Calculated properties

Hg<sub>5</sub>Se<sub>2</sub>Te<sub>3</sub> in #160, +3% (001) biaxial strain / Stillinger-Weber (force field) / lowest zone-center optical phonon frequency (negative if imaginary): 22.32 cm^-1
pyrite-type SnO2 in Pa-3, at 4 GPa / MACE-MPA-0 (machine-learned potential) / V/N: 11 Å^3/atom [experiment: SnO2 (P42/mnm) at ambient pressure: volume = 11.92 Å³/atom (diffraction)]
TiAl2 in Cmmm / EAM (force field) / V/N: 17 Å^3/atom [experiment: volume = 16.09 Å³/atom (diffraction)]
Pt<sub>2</sub>TeSe<sub>3</sub> in #10 / PBE+D3(BJ) / V/N: 21 Å^3/atom